DFT results

| crystal | space group | case | functional | result | experiment |
|---|---|---|---|---|---|
| ordered Sn0.5Ge0.5O2 | P-421m | - | MACE-MPA-0 (machine-learned potential) | enthalpy of formation -1.77 eV/atom | - |
| ZnTiO3 | Pm-3m | at 3 GPa | GGA-PBE | bulk elastic modulus 191 GPa | - |
| InGaO3 | R3c | +4.5% uniaxial strain along [0001], other dimensions held | GGA-PBEsol | ΔE vs. the undeformed cell 15.79 meV per atom; uniaxial tensile stress (negative in compression) 9.933 GPa | - |
| ordered AlAs0.5Sb0.5 | P4/mmm | at 2 GPa | r²SCAN | volume 20.5 A^3/atom | - |
| vanadium dioxide | P42/mnm | on the lattice of SnO2 | GGA-PBE | DOS within ~0.2 eV of EF 1.083 states/eV per atom; spin polarization around the Fermi energy 100 %; largest atomic spin magnetic moment 1.228 Bohr magnetons | - |
| Pb4SSeTe2 | P2/m | - | optB88-vdW | calculated band-gap energy 0.65 eV | - |
| antimony sulfide iodide | Pnma | +1% biaxial strain in the (001) plane | PBE+D3(BJ) | calculated band-gap energy 1.55 eV | unstrained SbSI (paraelectric, Pnma): optical gap = 1.95 eV (300 K, optical absorption edge) |
| GdCo3B2 | P6/mmm | +3% uniaxial strain along [0001] | GGA-PBEsol | volume 10.7 A^3/atom | unstrained GdCo3B2 (P6/mmm): volume = 11.15 Å³/atom (diffraction) |
| IGZO | R3m | - | r²SCAN | calculated minimum direct energy gap 1.718 eV | InGaZnO4 (R-3m): band gap = 3.27 eV (powder, optical gap) |
| ScInN2 | P3m1 | - | GGA-PBEsol | ⟨ε∞⟩ 9.577 | - |
| CoCuAl | Pm | at 7.5 GPa | GGA-PBE | DOS within ~0.4 eV of EF 0.798 states/eV per atom; spin polarization around the Fermi energy -35.25 %; largest atomic spin magnetic moment 0.894 Bohr magnetons | - |
| Si2GeO6 | C222 | at 10 GPa | rigid-ion Morse (force field) | volume 13.9 A^3/atom | - |
| BiTiO3 | Pm-3m | at 2 GPa | SevenNet-l3i5 (machine-learned potential) | volume 12.2 A^3/atom | - |
| Pb5C4Ge | R3m | at 1.5 GPa | LDA | volume 19.9 A^3/atom | - |
| HfWTi2Si4 | Pm | - | PET-MAD-S 1.6 (machine-learned potential) | Hill shear modulus 97.09 GPa; aggregate Young's modulus Y (VRH) 243.4 GPa | - |
| GeGa2Te4 | R-3m | +1.5% uniaxial strain along [0001] | rev-vdW-DF2 | cell length a 4.082 Å; c-axis lattice parameter 39.71 Å; volumetric mass density 6.281 g/cc; ⟨dNN⟩ 2.813 Å; minimum distance from Ga to its nearest neighbors 2.739 Å; distance from gallium to the furthest atom in its first coordination sphere 3.069 Å | - |